Calculated properties

Within r2SCAN+rVV10, Ti3PbO7 (space group P2_1/m) is found to have a shear modulus of 75 GPa and a Young's modulus of 194 GPa.
Experimentally, MnCr2O4 (Fd-3m) has a band gap of 2.5 eV (single crystal, 10 K, optical conductivity onset from reflectivity). Within DFT-HSE06, manganochromite (manganese chromite) is found to have a calculated band gap of 3.81 eV.
TaLaN3 (space group Cm) was studied in DFT-r2SCAN, where its energy of formation equals -1.38 eV/atom.
Within DFT-r2SCAN, Ni2Mn2GeSi (space group Pmc2_1) is found to have a shear modulus of 74 GPa and a Young's modulus of 188 GPa.